Crystal	Symmetry	System	Functional	Remark	Result	experiment
copper diselenide (CuSe2)	Pnnm	(101) surface	r²SCAN	-	surface energy per unit area 0.25 J/m²	-
MgCu2-type Fe2Y (211) surface	-	-	r2SCAN+rVV10	-	surface energy per unit area 1.77 J/m²	-
La2C	R-3m	-	r2SCAN+rVV10	-	net spin moment 0.00 μ_B/atom	-
platinum germanide (Pt7Ge)	Fm-3m	-	GGA-PBEsol	-	calculated band gap Eg 0.00 eV	-
magnesium molybdenum oxide (Mg3MoO6)	R-3	(11-20) surface	r2SCAN+rVV10	from the mean of two faces 0.6 eV apart; about 0.7 eV less on a face of like energy	E_vac − E_VBM (semilocal DFT) 6.80 eV; CBM depth below vacuum (semi-local functional) 3.98 eV	-
scandium sulfide (Sc4S)	R-3m	-	r2SCAN+rVV10	-	calculated band gap Eg 0.00 eV	-
Ir3Si2	P-3m1	-	GGA-PBEsol	-	incompressibility 267 GPa	-
LiZr3Te6	P-3m1	-	r2SCAN+D4	-	incompressibility 30 GPa	-
Pt4CoCu4La16Ba7O40	P1	-	HSE	the magnetic order is undecided	maximum local magnetic moment 2.44 Bohr magnetons; saturation magnetization 0.01 T; ferromagnetic stabilization energy relative to the lowest competing magnetic order -1 meV per magnetic atom	-
iron aluminum silicide (Fe3Al2Si3)	P-1	-	r2SCAN+rVV10	-	calculated band gap Eg 0.41 eV	band gap 0.18 eV (polycrystal, Arrhenius plot of resistivity)
yttrium hafnium nitride (YHf2N3)	P6_3mc	-	r²SCAN	-	average volume per atom 12.4 Å³ per atom	-
Na12Co4SiO28C4P3	P1	-	r2SCAN+U	-	average volume per atom 11.5 Å³ per atom	-
HoSbTe3	R-3m	-	r2SCAN+D4	-	E_form -0.85 eV atom⁻¹	-
barium rhodium arsenide (BaRhAs)	P2_13	-	r2SCAN+rVV10	-	E_form -1.02 eV atom⁻¹	-
Li4GeO4	Cmcm	-	r²SCAN	-	incompressibility 91 GPa	-
A15 W3Si	Pm-3n	-	r²SCAN	-	incompressibility 298 GPa	-
chalcopyrite BeGeP2	-	-	r²SCAN	-	shear modulus μ 71 GPa; Young's modulus 169 GPa	-
Cd2Si2SbP3 (001) surface	C2	-	r2SCAN+rVV10	may be polar	surface energy per unit area 0.93 J/m²	-
SrNi4Bi12	Im-3	-	OFR2	-	density ρ 10.60 g cm⁻³; DOS(EF) 0.53 per eV per atom	-
Zn2Na3SbO6	C2/m	-	HSE	-	calculated band gap Eg 3.99 eV	-
LaPd2Au intermetallic	Pmma	(012) surface	r²SCAN	-	surface energy per unit area 1.03 J/m²	-
GeSCl2	Pnna	-	HSE	-	calculated band gap Eg 4.20 eV	-
Sc2Cu17 intermetallic	P6_3/mmc	slab: large	r²SCAN	−2.64 eV and −2.04 eV on other faces	Ead of F using r²SCAN -1.93 eV	-
vanadium telluride (V3Te2)	I4/mmm	(001) surface	r2SCAN+rVV10	-	surface energy per unit area 0.23 J/m²	-